Simulation summary

Compound, Symmetry, Case, Functional, Remark, Result, measured
Mn1 Zn3, "Pm-3m, no. 221", -, r²SCAN, not the ground state, magnetic moment 0.8 μ_B/atom, -
zinc-blende GaP, F-43m, -, PBE+D3, -, enthalpy of formation -0.4 eV/atom, formation enthalpy = -101 kJ/mol
Ir2 La1 Si2, "P4/nmm, no. 129", "ε_[001] = +2%, uniaxial", PBEsol, -, average strain perpendicular to the loading direction -0.630 %, -
PbSn4Se5, I4/mmm, -, SevenNet-l3i5 (machine-learned potential), -, softest optical mode frequency at q = 0 (negative if unstable) -48.23 cm^-1, -
2H-tin disulfide, -, -, MACE-MPA-0+D3(BJ) (machine-learned potential), -, average volume per atom 22 Å³/atom, -
ceria (CeO2), "Fm-3m, no. 225", -, LDA, -, average volume per atom 13 Å³/atom, "volume = 13.18 Å³/atom (298 K, diffraction)"
Co2 Fe1 Ga1, "Cmmm, no. 65", "ε_biax = +3% in the (001) plane, all other strains zero", PBEsol, -, ⟨dNN⟩ 2.478 Å; shortest center-to-vertex distance in the Fe coordination polyhedron 2.463 Å; d_max from Fe to its first coordination shell 2.505 Å, -
Ba2BiTaO6, P4/mmm, -, PBE, -, average volume per atom 16 Å³/atom, -
Re1 S4 Ti1, "P-6m2, no. 187", pressure: 6 GPa, LDA (VWN), -, "near-Fermi-level density of states (DOS, window half-width ≈ 0.2 eV) 0.758 states/eV per atom", -
MoPt2-type VNi2, -, +1.5% (010) biaxial strain, PBEsol, -, average volume per atom 11 Å³/atom, unstrained VNi2 (Immm): volume = 11.57 Å³/atom (diffraction)
germanium disulfide, -, atomically thin sheet, PBEsol, -, softest optical mode frequency at q = 0 (negative if unstable) 120.0 cm^-1, -
Co1 Rh1, "P-6m2, no. 187", -1.2% (10-10) biaxial strain, vdW-DF, -, calculated VBM–CBM gap 0.0 eV, -
LiAgFeTe2, C2/m, at 6 GPa, PBEsol, not the ground state, lattice parameter a 7.194 Å; unit-cell parameter c 5.227 Å; ρ_calc 6.443 g/cm3; ⟨dNN⟩ 2.613 Å; shortest center-to-vertex distance in the Li coordination polyhedron 2.613 Å; d_max from Li to its first coordination shell 2.613 Å, -
double perovskite BYNO, -, -, rev-vdW-DF2, doubtful, conduction-band effective mass 0.64 m0, -
O3 Sc1 Y1, "R-3c, no. 167", -, PBE, -, conduction-band effective mass 0.67 m0, -
Al1 As3 Ga2, "R3, no. 146", -, HSE06@PBE, -, calculated smallest direct gap 1.165 eV, -
Co9 Mo1, "P-6m2, no. 187", -1.6% (0001) biaxial strain, PBEsol, -, (0001) out-of-plane strain 1.000 %, -
Al1 Cu2 Ni2, "R-3m, no. 166", -, PET-OMat-S (machine-learned potential), -, elastic stiffness constant C44 58.06 GPa; polycrystalline Poisson's ratio ν (Hill average) 0.332; longitudinal sound speed in the polycrystalline material 5.440 km s⁻¹; vt (polycrystal) 2.731 km s⁻¹; Debye temperature from elastic wave velocities 399.9 K, -
N2 Nb1 Zr1, "P4/mmm, no. 123", +3.6% (001) biaxial strain, r²SCAN, -, softest optical mode frequency at q = 0 (negative if unstable) 120.8 cm^-1, -
Al1 In1 O3, "R3c, no. 161", +4.5% (0001) biaxial strain, PBE, -, calculated smallest direct gap 1.748 eV, -
Mg2Cd3SeTe4, Cm, on the lattice of Mg2Zn3SeTe4, PBE, -, conduction-band effective mass 0.12 m0, -
Al7 As6 P1, "Imm2, no. 44", -, PBE, -, reciprocal of the direction-averaged inverse hole effective mass 0.382 m0, -
Al2 La1 Lu1 O6, "R32, no. 155", -, SevenNet-l3i5 (machine-learned potential), -, average volume per atom 11 Å³/atom, -
ordered Hf0.25Zr0.75O2, "I-42m, no. 121", -, PBEsol, -, average volume per atom 11 Å³/atom, -
TaMoC2, P4/mmm, -, MACE-MPA-0 (machine-learned potential), -, elastic stiffness constant C44 147.8 GPa; polycrystalline Poisson's ratio ν (Hill average) 0.292; longitudinal sound speed in the polycrystalline material 7.396 km s⁻¹; vt (polycrystal) 4.006 km s⁻¹; Debye temperature from elastic wave velocities 600.8 K, -
ordered Ta0.5Nb0.5N, "Cm, no. 8", -, revPBE, -, "near-Fermi-level density of states (DOS, window half-width ≈ 0.4 eV) 0.127 states/eV per atom", -
ordered InCl0.75Br0.25, "P4/mmm, no. 123", pressure: 1.5 GPa, optB88-vdW, -, average volume per atom 27 Å³/atom, -
Bi1 Cu1 Ni3 Sn2, "Cm, no. 8", "ε_[001] = +1%, uniaxial", PBE, -, calculated VBM–CBM gap 0.0 eV, -
As1 Pb2 Pd3, "R-3m, no. 166", -, PET-MAD-S 1.6 (machine-learned potential), without LO-TO splitting, highest-frequency Γ mode without LO–TO splitting 185 cm^-1, -
B4 Rh5, "P63/mmc, no. 194", -, r²SCAN, -, average volume per atom 11 Å³/atom, volume = 10.72 Å³/atom (diffraction)
Hg1 I2 N1 P1, "Amm2, no. 38", pressure: 1 GPa, optB88-vdW, -, calculated smallest direct gap 1.144 eV, -
ordered Ge0.4Si0.6, "R3m, no. 160", [11-20]–[0001] shear strain: +3.6%, PBE, -, ΔE vs. the undeformed cell 4.559 meV/atom; τ_shear 1.877 GPa, -